When La24ScIn7O48 (No. 8) is calculated with r2SCANh, the cell volume per atom is 16 A^3/atom.
When Sc3Ni2In3 (P-62m) is calculated with r²SCAN, the E_f is -0.5 eV/atom.
When AgZn2AlSe4 (101) (No. 121) (slab: large) is calculated with the study of adsorption in HSE06+D4 (starting from r2SCAN's structures), the CO adsorption energy (HSE06+D4) is -0.53 eV.
We ran r²SCAN on La3Ga5O12 (100) (No. 230) and found that its γ_surf is 1.3 J/m^2.
We ran DD-r2SCANH with spin-orbit coupling on CuAlSeS (No. 24) and found that its computed energy band gap is 2.9 eV.
We ran HSE on Ba2Nb2O7 (No. 12) and found that its cell volume per atom is 20 A^3/atom.
We ran r2SCAN+rVV10 on Ba3Sc(CO3)F7 (No. 63) and found that its computed energy band gap is 5.6 eV.
When In8MoAs7S32 (I-4) is calculated with r2SCAN+rVV10 (remark: the magnetic order is undecided), the largest atom-resolved magnetic moment is 0.53 μ_B, the J_s is 0.01 T and the energy by which FM order is favored over the best competing order is -1 meV per magnetic atom.
We ran r²SCAN on Sr2Pd2In (C2/c) and found that its cell volume per atom is 26 A^3/atom. When it is measured, the volume is 25.54 Å³/atom (diffraction).
When MgHf3N (Pm-3m) is calculated with r2SCANh, the computed energy band gap is 0.0 eV.
When Ce3As2S (No. 71) is calculated with r²SCAN, the D_calc is 6.14 g/cc, the energy above the convex hull of competing phases is -4 meV per atom, the cohesive energy (E_coh) is 5.41 eV/atom and the D(E_F) is 0.39 per eV per atom.
When AgMn6As7O24 (No. 11) is calculated with r2SCAN+U, the bulk elastic modulus is 81 GPa.
When KCdAsO4 (No. 148) is calculated with HSE, the computed energy band gap is 4.1 eV.
We ran r2SCAN+rVV10 on Cs2PbBr6 (No. 225) and found that its D_calc is 4.94 g/cc, its energy above the convex hull of competing phases is 2 meV per atom and its cohesive energy (E_coh) is 2.82 eV/atom.
We ran HSE on Y(CO3)2 (I-42d) and found that its computed energy band gap is 0.0 eV.
When Er2O2Se (No. 164) is calculated with the study of doping limits (r2SCAN, against HSE06's band edges), the n-type dopability limit below the conduction-band minimum (CBM) is -0.57 eV and the p-type doping limit above the VBM is -0.56 eV.
When spinel Y2CdS4 (No. 227) is calculated with HSE, the net magnetization is 0.0 μB per atom.
When the (211) surface of DyReB4 (Pbam) is calculated with r²SCAN, the non-dissociative CH4 adsorption energy with the r2SCAN functional is -0.33 eV.
When MgRuB (No. 180) is calculated with r2SCAN+rVV10, the D_calc is 5.64 g/cc, the energy above the convex hull of competing phases is 328 meV per atom, the cohesive energy (E_coh) is 4.90 eV/atom and the D(E_F) is 0.49 per eV per atom.
We ran HSE on TlMgBr3 (No. 63) and found that its computed minimum direct band gap is 4.62 eV.
We ran RPBE on the (001) surface of SiAs4Se8 (P-4) (remark: on (001), next to As and Se) and found that its RPBE activation energy for H2 dissociation from the gas phase is 1.537 eV, its H2 dissociation TS energy (RPBE) is 1.54 eV and its RPBE dissociative adsorption energy of H2 (adjacent fragments) is 0.60 eV.
When BiScO3 (C2/c) is calculated with HSE (remark: without LO-TO splitting), the highest Γ-point phonon frequency is 667 cm^-1.
We ran r²SCAN on BaAg2 (No. 191) and found that its modulus of rigidity (G) is 16 GPa and its Young modulus is 43 GPa.
We ran derived from HSE06, and from the study of doping limits (r2SCAN+rVV10, against HSE06's band edges) on Hg3BeTe4 (No. 215) and found that its separation of the n-type and p-type Fermi-level pinning energies is 1.24 eV.